Simulation summary

compound; space group; case; observed; method; result
Gd3ONSe2; C2/m; at 300 K; -; DFT (r2SCAN); "lattice thermal conductivity along the a axis 3.3 W m⁻¹ K⁻¹; κ_lat (b axis) 5.8 W m⁻¹ K⁻¹; lattice thermal conductivity along the c axis 3.0 W m⁻¹ K⁻¹"
orthorhombic lithium indium sulfide; -; T/K = 300; thermal conductivity 0.076 W/(cm K), thermal conductivity 7.6 W/(m K) (along c, 300 K); DFT (r2SCAN); "lattice thermal conductivity along the a axis 6.1 W m⁻¹ K⁻¹; κ_lat (b axis) 6.0 W m⁻¹ K⁻¹; lattice thermal conductivity along the c axis 7.3 W m⁻¹ K⁻¹"
BaMn2As2; I4/mmm; at 300 K; -; DFT (r2SCAN); "κ_lat 4.1 W m⁻¹ K⁻¹; phonon thermal conductivity of the isotopically pure crystal 4.1 W m⁻¹ K⁻¹; lattice thermal conductivity κ_L for 100 nm grains 2.9 W m⁻¹ K⁻¹; lattice contribution to the thermal diffusivity 2.4 mm²/s; isochoric heat capacity per unit volume 1.69 MJ/(m³ K); heat-capacity-weighted anharmonic linewidth-to-frequency ratio in percent 1.2"
Pr₂TiO₅; #62; T/K = 300; -; DFT (r2SCAN); "lattice thermal conductivity along the a axis 3.7 W m⁻¹ K⁻¹; κ_lat (b axis) 7.4 W m⁻¹ K⁻¹; lattice thermal conductivity along the c axis 3.1 W m⁻¹ K⁻¹"